First-principles data

Formula & Space group & Case & Method & Remark & Result & lab value \\
\hline
GaTaSe4 & Cmmm & - & PET-OMat-S (machine-learned potential) & - & ΔE$_f$ -0.5 eV/atom & - \\
Mn$_2$NiPd & Pmmm, No. 47 & on the lattice of Mn2PtPd & DFT-PBE & - & net magnetic moment μ 0.0 Bohr magnetons per atom & - \\
AuGaSeTe & P3m1, No. 156 & - & PET-MAD-S 1.6 (machine-learned potential) & - & frequency of the lowest Γ-point optical mode (negative values denote imaginary frequencies) 29.46 cm^-1 & - \\
Pb$_2$TiSnO$_6$ & P4/mmm, No. 123 & - & DFT (LDA) & doubtful & electron effective mass 0.70 m_e & - \\
BaMgF$_2$I$_2$ & Cm, No. 8 & - & DFT-r2SCAN & - & theoretical E$_{gap}$ 3.1 eV & - \\
zinc blende AlP & F$\bar{4}$3m, No. 216 & +1.6% biaxial strain in the (111) plane, other dimensions held & DFT-PBE & - & electron effective mass 0.34 m_e & - \\
CdMgSn$_2$O$_6$ & R3, No. 146 & +2.4% biaxial strain in the (11-20) plane & DFT-PBE & - & strain energy E$_s$ 9.193 meV atom⁻¹; avg. in-plane stress (+ = tension) 4.701 GPa & - \\
HfRu$_2$IrO$_8$ & Pmmm, No. 47 & - & MACE-MPA-0 (machine-learned potential) & - & isotropic shear modulus μ (Hill approximation) 68.79 GPa; Young's modulus (Voigt–Reuss–Hill average) 186.9 GPa & - \\
W$_4$S$_7$Te & Cm, No. 8 & - & GFN1-xTB (tight binding) & - & hole effective mass (harmonic mean over directions) 0.666 m_e & - \\
Ge$_2$SeS & P4/mmm, No. 123 & - & DFT-PBEsol & - & bulk modulus B 69 GPa & - \\
MgGdP$_2$ & I4$_1$/amd, No. 141 & - & PBE+U & - & lattice constant a 3.994 angstrom; unit-cell edge length c 40.69 angstrom & - \\
NbCrCSi & R3m, No. 160 & at 6 GPa & DFT-PBE & - & DOS near E$_F$ (about ±0.2 eV) 0.877 states/eV per atom; mean magnitude of the group velocity on the Fermi surface 2.655 10⁵ m/s; spin polarization near the Fermi level -15.42 %; max. atomic spin moment m$_s$ 0.562 μB & - \\
PtNiSi & F$\bar{4}$3m, No. 216 & at 2.5 GPa & DFT-PBEsol & - & lattice constant a 5.523 angstrom; ρ 11.12 g/cm³; mean distance to the closest neighbouring atom 2.391 angstrom; minimum first-shell coordination distance d$_{min}$ of Si 2.391 angstrom; longest Si bond length in the first coordination shell 2.391 angstrom; volumetric change -1.236 % & - \\
Mg$_3$ZnO$_4$ & P$\bar{6}$m2, No. 187 & - & DFT-PBEsol & - & volume 11 Å3/atom & - \\
MgCdGa$_4$O$_8$ & F$\bar{4}$3m, No. 216 & -1% biaxial strain in the (001) plane & SevenNet-0+D3(BJ) (machine-learned potential) & - & strain energy E$_s$ 1.048 meV atom⁻¹; avg. in-plane stress (+ = tension) -1.504 GPa & - \\
Mn$_3$Ir$_{20}$B$_6$ & Fm$\bar{3}$m, No. 225 & - & DFT-PBE & - & theoretical E$_{CBM}$ − E$_{VBM}$ over the mesh k-points only (may exceed the true E$_g$, taken as 0 if below 0.1 eV) 0.00 eV & - \\
Co & Fm$\bar{3}$m, No. 225 & no spin & DFT (LDA) & doubtful: it includes the strain energy of another functional's geometry & E − E(FM start) 38.90 meV per Co atom & - \\
HgMnF$_5$ & P2$_1$/c, No. 14 & - & PBE+U & - & net magnetic moment μ 0.6 Bohr magnetons per atom & - \\
TaRuCo2 & P4/mmm & - & DFT (LDA) & - & volume 12 Å3/atom & - \\
Al$_2$PAs & R3m, No. 160 & -1% biaxial strain in the (0001) plane & HSE06@PBE & - & theoretical E$_g$^dir 2.962 eV & - \\
Ge$_3$Hf$_3$N$_8$ & P$\bar{6}$, No. 174 & - & PBE0 & - & theoretical E$_{gap}$ 3.4 eV & - \\
HfZr$_3$Se$_8$ & Amm2, No. 38 & - & HSE06@PBE & - & theoretical E$_g$^dir 1.328 eV & - \\
ZnSe & R3m, No. 160 & +1.5% biaxial strain in the (0001) plane & MACE-MPA-0 (machine-learned potential) & - & volume 24 Å3/atom & unstrained ZnSe (F-43m): volume = 22.55 Å³/atom (diffraction) \\
CdSiMoO$_6$ & P312, No. 149 & - & DFT-PBEsol & - & electron effective mass 1.12 m_e & - \\
CuReO$_4$ & Fd$\bar{3}$m, No. 227 & - & DFT-PBEsol & - & ΔE$_f$ -1.2 eV/atom & - \\
Hf$_2$Zr$_2$SnS$_{10}$ & P$\bar{3}$m1, No. 164 & +0.75% biaxial strain in the (0001) plane & PBE0@PBE & - & theoretical E$_{gap}$ 2.4 eV & - \\
WMoP2Br2 & P-6m2 & - & PBE+D3(BJ) & - & volume 18 Å3/atom & - \\
TiTa & R$\bar{3}$m, No. 166 & - & DFT-PBEsol & - & ρ 10.88 g/cm³; mean distance to the closest neighbouring atom 2.908 angstrom; lattice constant a 2.915 angstrom; unit-cell edge length c 14.23 angstrom; closest interatomic contact involving titanium 2.908 angstrom & - \\
CoAuCu2Zn4 & Pmmm & - & SevenNet-l3i5 (machine-learned potential) & without LO-TO splitting & highest phonon wavenumber at q = 0 (without LO–TO splitting) 211 cm^-1 & - \\
2H-CuGaO$_2$ & P6$_3$/mmc, No. 194 & - & GLLB-SC & - & theoretical E$_{gap}$ 2.1 eV & CuGaO2 (phase not stated): optical gap = 3.6 eV (direct absorption edge, at F and L points) \\
HfSi$_5$C$_4$Ge$_2$ & Pmm2, No. 25 & -1.6% biaxial strain in the (100) plane & DFT-PBE & - & volume 14 Å3/atom & - \\
Cd$_2$SnGeO$_6$ & R3, No. 146 & +1% biaxial strain in the (0001) plane & PET-MAD-S 1.6 (machine-learned potential) & - & strain energy E$_s$ 1.881 meV atom⁻¹; avg. in-plane stress (+ = tension) 3.792 GPa & - \\